{"compound": "BaNb2O6 (barium niobium oxide)", "space_group": "#165", "expt.": "BaNb2O6 (C2221): band gap 3.84 eV (powder, diffuse reflectance)", "method": "r2SCAN", "calculated min. direct gap [eV]": 4.55}
{"compound": "LiAlSiS4", "space_group": "#5", "method": "r2SCANh", "calculated min. direct gap [eV]": 4.41, "D_calc [g cm⁻³]": 2.17}
{"compound": "YAgSe2 (yttrium silver selenide)", "space_group": "#141", "expt.": "YAgSe2 (orthorhombic, AgErSe2 type, P212121): density 5.79 g/cm³ (X-ray density)", "method": "HSE06", "calculated min. direct gap [eV]": 2.78, "D_calc [g cm⁻³]": 5.97}
{"compound": "LiCuO2 (lithium copper oxide)", "space_group": "#12", "method": "HSE06", "calculated min. direct gap [eV]": 2.77}
{"compound": "KBeF3 (potassium beryllium fluoride)", "space_group": "#62", "method": "HSE06", "calculated min. direct gap [eV]": 9.33}
{"compound": "VO2F", "space_group": "#9", "method": "HSE06", "calculated min. direct gap [eV]": 3.04}
{"compound": "MnS (manganese sulfide)", "space_group": "#194", "method": "HSE06", "calculated min. direct gap [eV]": 2.89}
{"compound": "MgAl2GeAs4", "space_group": "#121", "method": "r2SCAN+rVV10", "calculated min. direct gap [eV]": 1.77}
{"compound": "monoclinic NaSbS2", "space_group": "#15", "expt.": "NaSbS2 (alloy, Fm-3m): smallest direct gap 2.0 eV (film, optical absorption)", "method": "HSE06", "calculated min. direct gap [eV]": 1.43}
{"compound": "Rb2C2O4", "space_group": "#55", "method": "HSE06", "calculated min. direct gap [eV]": 4.75, "D_calc [g cm⁻³]": 3.25}
{"compound": "AgBiSeCl2", "space_group": "#63", "method": "HSE06", "calculated min. direct gap [eV]": 1.96}
{"compound": "Ac2MgSi3O10", "space_group": "#2", "method": "HSE06", "calculated min. direct gap [eV]": 6.40}
{"compound": "Cu3NbSe2S2", "space_group": "#111", "method": "HSE06", "calculated min. direct gap [eV]": 2.57}
{"compound": "ZnB2Se4", "space_group": "#82", "method": "HSE06", "calculated min. direct gap [eV]": 3.26}
{"compound": "LiMg2AlTe4 (lithium magnesium aluminum telluride)", "space_group": "#82", "method": "HSE06", "calculated min. direct gap [eV]": 3.06}
{"compound": "ordered In0.5Al0.5S", "space_group": "#15", "method": "r2SCAN+rVV10", "calculated min. direct gap [eV]": 1.84}